Computed values

| crystal | space group | experiment | functional | remark | result |
|---|---|---|---|---|---|
| cubic spinel trimanganese tetroxide | Fd-3m | Mn3O4 (tetragonal spinel, I41/amd): highest zone-centre phonon = 660 cm⁻¹ (single crystal, 300 K, Raman scattering) | PET-OMat-S (machine-learned potential) | without LO-TO splitting | highest-frequency Γ mode without LO–TO splitting 519 cm-1 |
| tetragonal strontium zirconium oxide | I4/mcm | - | HSE06 | - | theoretical smallest direct gap 5.228 eV |